Benchmark for Cd4P2I3 (Pbca)

Volume
- calculated, revPBE: 31.62 Å³/atom
- calculated, HSEsol: 28.33 Å³/atom
- calculated, DFT (PBE): 30.24 Å³/atom
- calculated, PBE0: 29.57 Å³/atom
- calculated, DFT-LDA: 27.19 Å³/atom
- calculated, optB86b-vdW: 28.94 Å³/atom
- calculated, rVV10: 30.1 Å³/atom
- calculated, r2SCAN+D4: 29 Å³/atom
- calculated, SCAN: 29.15 Å³/atom
- calculated, LAK: 31.16 Å³/atom
- calculated, r2SCAN meta-GGA: 29.42 Å³/atom
- calculated, DFT (PBEsol): 28.23 Å³/atom
- calculated, r2SCAN+D3: 28.8 Å³/atom
- calculated, BLYP: 32.92 Å³/atom
- expt.: 28.83 Å³/atom (diffraction)